We ran r²SCAN on a VNi6Al(111) slab (#225) (slab: large) and found that its r2SCAN-calculated hydrogen adsorption energy ΔE_H is -0.896 eV, its E_ads of CO (r2SCAN) is -2.21 eV and its r2SCAN adsorption energy of H relative to that of CO is 1.32 eV.

Experiment gives NaNbO3 (Pbcm) a volume of 11.88 Å³/atom (diffraction). We ran r²SCAN on T1-phase NaNbO3 (Cmcm) and found that its mean atomic volume is 11.8 Å^3/atom.

When GdFe5Si3 (P4/mmm) is calculated with r²SCAN+rVV10, the maximum on-site magnetic moment is 7.14 Bohr magnetons, the saturation magnetisation μ_0M_s is 0.41 T, the absolute spin polarisation at the Fermi level is 23 % and the energetic preference for ferromagnetism over the lowest-lying alternative ordering is -14 meV per magnetic atom.

We ran r²SCAN on TaW7 (#123) and found that its bulk modulus B is 305 GPa.

We ran r²SCAN on HfTa3N6 (Ia-3) and found that its magnetic moment per atom is 0.00 μ_B/atom.

When Rb2SiSeS2 (C2/m) is calculated with r²SCAN+rVV10, the Wulff shape elongation is 1.27, the Wulff shape flatness is 1.142, the area fraction of the dominant facet family in the Wulff shape is 36 %, the average surface energy of the equilibrium crystal shape is 0.27 J/m^2, the formation energy ΔEf for a 5 nm crystallite is -1.195 eV atom⁻¹ and the ECS sphericity is 0.90.

When a Sr2La2O5(132) slab (#63) is calculated with r²SCAN+rVV10, the surface energy per unit area is 0.97 J/m^2.

We ran GGA-PBEsol on half-Heusler ZrRuSb and found that its G-modulus is 49 GPa and its Young's modulus E is 133 GPa.

In the lab, Pd2In (Pnma) shows a formation enthalpy of -181.2 kJ/mol (powder, 320 K, liquid-tin solution calorimetry). When Pd2In (#62) is calculated with r²SCAN, the enthalpy of formation is -0.56 eV atom⁻¹.

We ran r²SCAN+rVV10 on Ca6Bi3O2 (#139) and found that its magnetic moment per atom is 0.00 μ_B/atom.

When LiMn3O6 (Cm) is calculated with r²SCAN, the bulk modulus B is 138 GPa.

When Zr4SiN2H (#63) is calculated with r²SCAN, the enthalpy of formation is -1.31 eV atom⁻¹.

When a C interstitial (C_i) in Cu2CdGeTe2Se2 (#5) is calculated with the study of a defect (r²SCAN+rVV10, against HSE06's band edges), the defect formation energy E_f (EF at midgap, most favorable chemical potentials) is 4.09 eV and the formation energy of the interstitial with the Fermi level at midgap, referenced to the pure element is 4.09 eV.

When AgMo6Se8 (#148) is calculated with r²SCAN, the enthalpy of formation is -0.56 eV atom⁻¹.

When Ba3Ti2O7 (#42) is calculated with HSE, the calculated minimum direct energy gap is 4.03 eV and the calculated band gap with SOC is 3.87 eV.

When Zr2RuAl3 (#194) is calculated with r²SCAN, the magnetic moment per atom is 0.09 μ_B/atom.